Computed values

* tetragonal scheelite BiVO4: LAK unit cell dimension a 5.170 angstrom, lattice parameter c 11.812 angstrom; vs experimental value: a = 5.147, c = 11.722 Å (tetragonal scheelite type)
* Ba3Ta2Se9 [No. 14]: B3LYP (remark: it relaxed far from the starting structure) unit cell dimension a 7.784 angstrom, b-axis lattice constant 13.084 angstrom, lattice parameter c 18.453 angstrom, crystallographic angle β 90.09 °; vs experimental value: a = 7.358, b = 12.374, c = 17.593 Å (monoclinic Ba3TM2Se9 type, 273 K, single-crystal XRD, on the paper's own axes)
* CeSi [No. 62]: MS2 unit cell dimension a 8.244 angstrom, b-axis lattice constant 3.904 angstrom, lattice parameter c 5.909 angstrom; vs experimental value: a = 8.301, b = 3.966, c = 5.965 Å (295 K, neutron powder diffraction, on the paper's own axes)
* clinopyroxene LiCrGe2O6 [No. 14]: vdW-DF3-opt2 unit cell dimension a 9.605 angstrom, b-axis lattice constant 8.717 angstrom, lattice parameter c 5.335 angstrom, crystallographic angle β 103.08 °; vs experimental value: a = 9.792, b = 8.715, c = 5.335 Å (monoclinic pyroxene, low-temperature, 2 K, neutron powder diffraction, on the paper's own axes)
* NiCO3 [No. 167]: optB86b-vdW unit cell dimension a 4.607 angstrom, lattice parameter c 14.599 angstrom; vs experimental value: a = 4.609, c = 14.737 Å (gaspeite)
* defect chalcopyrite ZnIn2Te4: BEEF-vdW unit cell dimension a 6.293 angstrom, lattice parameter c 12.704 angstrom; vs experimental value: a = 6.122, c = 12.24 Å (defect chalcopyrite, 298 K)
* α-Nb2C [No. 62]: r²SCAN0 unit cell dimension a 10.926 angstrom, b-axis lattice constant 3.066 angstrom, lattice parameter c 4.958 angstrom
* RbInS2 [No. 15]: HSE06 unit cell dimension a 11.222 angstrom, b-axis lattice constant 11.221 angstrom, lattice parameter c 15.737 angstrom, crystallographic angle β 100.34 °; vs experimental value: a = 11.065, b = 11.064, c = 15.58 Å (single crystal, 153 K, single-crystal X-ray diffraction, on the paper's own axes)
* antigorite m = 17 (Mg48Si34O85(OH)62): LDA unit cell dimension a 7.077 angstrom, b-axis lattice constant 9.144 angstrom, lattice parameter c 42.911 angstrom, crystallographic angle β 90.74 °
* LaNi12B6 [No. 36]: revTPSS unit cell dimension a 9.485 angstrom, b-axis lattice constant 7.317 angstrom, lattice parameter c 10.947 angstrom; vs experimental value: a = 9.598, b = 7.414, c = 11.075 Å (diffraction, on the paper's own axes)
* beta-Ga2Se3: OFR2 unit cell dimension a 6.673 angstrom, b-axis lattice constant 11.687 angstrom, lattice parameter c 6.645 angstrom, crystallographic angle β 108.72 °; vs experimental value: a = 6.661, b = 11.652, c = 6.649 Å (X-ray powder diffraction, on the paper's own axes)
* CsCl-type ScIr: B3LYP unit cell dimension a 3.241 angstrom; vs experimental value: a = 3.205 Å (CsCl type)
* Na7Co2O6 [No. 15]: rev-vdW-DF2 unit cell dimension a 14.728 angstrom, b-axis lattice constant 5.733 angstrom, lattice parameter c 10.523 angstrom, crystallographic angle β 105.41 °
* LuPd3 [Pm-3m]: HSEsol unit cell dimension a 4.016 angstrom; vs experimental value: a = 4.029 Å (diffraction)
* Sm4GaSbS9 [Aea2]: vdW-DF3-opt2 unit cell dimension a 13.640 angstrom, b-axis lattice constant 13.948 angstrom, lattice parameter c 14.169 angstrom; vs experimental value: a = 13.64, b = 13.983, c = 14.166 Å (293 K, diffraction, on the paper's own axes)
* CaFeSi2O6 [No. 15]: HSE06 unit cell dimension a 9.870 angstrom, b-axis lattice constant 9.059 angstrom, lattice parameter c 5.270 angstrom, crystallographic angle β 105.15 °; vs experimental value: a = 9.845, b = 9.029, c = 5.245 Å (single crystal, 298 K, single-crystal X-ray diffraction, on the paper's own axes)